Computed values

* Hf8Al3GaN4 (space group R-3m): SCAN+rVV10 (remark: doubtful: it includes the strain energy of another functional's geometry) energy of formation -1.2 eV per atom
* LaY2Lu3N6 (space group C2/m): BLYP (remark: doubtful: it includes the strain energy of another functional's geometry) energy of formation -1.7 eV per atom
* CsLi2BiBr6 (space group R-3): DFT-r2SCAN energy of formation -1.6 eV per atom
* WSnS4 (space group Cm): rMS-RPBEl (remark: doubtful: it includes the strain energy of another functional's geometry) energy of formation -0.1 eV per atom
* Cs3Ag3P2 (space group R-3m): DFT-r2SCAN energy of formation -0.4 eV per atom
* PdPt3Cu4 (space group Im-3m): r2SCAN+SOC energy of formation -0.1 eV per atom
* Hg2Mg3STe2Se2 (space group Pm): DFT (LDA) (remark: doubtful: it includes the strain energy of another functional's geometry) energy of formation -0.7 eV per atom
* ordered Zr2Al0.75In0.25 (space group Imm2): N12 energy of formation -0.4 eV per atom
* MgTl2SiSe4 (space group I-42m): DFT-r2SCAN energy of formation -0.8 eV per atom
* Al4Si4TeSe3 (space group Pm): DFT (LDA) (remark: doubtful: it includes the strain energy of another functional's geometry) energy of formation -0.4 eV per atom
* Hg2Zn3Se2S2Te (space group Pm): OFR2 (remark: doubtful: it includes the strain energy of another functional's geometry) energy of formation -0.5 eV per atom
* SrLu2F8 (space group C2/m): DFT-r2SCAN energy of formation -4.4 eV per atom
* Fe4PdNi7 (space group Cmmm): DFT-HSE06 (remark: doubtful: it includes the strain energy of another functional's geometry) energy of formation -0.1 eV per atom
* Ca2SnSe4 (space group Pbam): DFT-HSE06 energy of formation -1.4 eV per atom
* CoNi2 (space group Immm): DFT (LDA) (remark: doubtful: it includes the strain energy of another functional's geometry) energy of formation 0.0 eV per atom
* Sc3GaAlN5 (space group Imm2): DFT-PBEsol energy of formation -1.4 eV per atom
* Li2PbGeCl6 (space group R3): vdW-DF3-opt2 energy of formation -1.5 eV per atom
* WCo2Pt (space group Cmcm): MACE-MPA-0 (machine-learned potential) energy of formation -0.2 eV per atom
* Ag2SnSTe2 (space group Cmc21): MS-B86bl energy of formation -0.1 eV per atom
* UNi5 (space group F-43m): DFT-r2SCAN energy of formation -0.2 eV per atom [measured: formation enthalpy -237.2 kJ/mol (295 K, solution calorimetry in liquid aluminium)]
* Hf3Mn2Ir (space group P4/mmm): DFT-PBEsol energy of formation -0.4 eV per atom
* ordered In0.375Ga0.625P (space group Fmm2): r2SCAN+D4 (remark: doubtful: it includes the strain energy of another functional's geometry) energy of formation -0.4 eV per atom
* Ba2CaUO6 (space group P21/c): DFT-r2SCAN energy of formation -3.4 eV per atom [measured: Ba2CaUO6 (perovskite type): formation enthalpy -3.4159 eV/atom (298.15 K, solution calorimetry)]
* CdZnSn2Sb4 (space group Ama2): MACE-MPA-0 (machine-learned potential) energy of formation 0.0 eV per atom